Calculated properties

[PBE] monoclinic Li2Na3BO4 (C2/c): volume = 10.4 Å³/atom
[r2SCAN+rVV10] cubic BaBiO3 (Fm-3m): density = 7.93 g/cm³, cohesive energy = 4.71 eV/atom, states at Fermi level = 0.04 per eV per atom [experimental value: BaBiO3 (orthorhombic): density 7.88 g/cm³]
[r²SCAN] trigonal WTiBaO6 (P321): formation energy = -3.00 eV/atom
[HSE06] orthorhombic ZrTh2O6 (Imm2): magnetic moment = 0.00 μB/atom
[r²SCAN] orthorhombic LaOF (Pnma): volume = 14.8 Å³/atom [experimental value: LaOF (R-3m): volume 15.96 Å³/atom (diffraction)]
[PBE] orthorhombic UYB8 (Cmmm): magnetic moment = 0.00 μB/atom
[r²SCAN] Mg2BeTeO6 (Pnma): volume = 10.0 Å³/atom
[r²SCAN] tetragonal Ni3Lu2P4 (P-4m2): magnetic moment = 0.00 μB/atom